Computed values

[DFT-LDA] ordered Mg0.5Zn0.5Se (R-3m, #166), neutral magnesium antisite on the zinc site, 28-site supercell, all Δμ = 0 relative to the elemental phases (remark: doubtful: it includes the strain energy of another functional's geometry): formation energy = -1.94 eV
[DFT (PBE)] ordered GaP0.75As0.25 (R-3m, #166): lattice constant a = 7.861 Å, lattice constant c = 19.50 Å
[DFT (PBEsol)] In3PAs2 (Imm2, #44): formation energy = -0.19 eV per atom
[DFT (PBEsol)] HfNi, (010) film, about 15 Å thick, with Ti for the outermost Hf: mean distance to the nearest neighbour = 2.551 Å, height between the outermost atoms = 11.95 Å, distance from a replaced site to the nearest atom of the rest of the film = 2.466 Å
[DFT (PBE)] scandium aluminate (ScAlO3) (C2/m, #12), (100) surface, 10.6 Å slab: surface energy = 1.57 J/m²
[DFT (PBE)] (001) MnP-type iridium monosilicide surface, 9.5 Å slab: work function = 4.75 eV; vs lab value: IrSi (Pnma): work function 5.08 eV (photoemission in UHV)
[r2SCAN meta-GGA] permingeatite (Cu3SbSe4): density of states within about 0.2 eV of the Fermi level = 0.258 states/eV per atom
[DFT (PBE)] Ti3Ag (Imm2, #44): theoretical band gap = 0.00 eV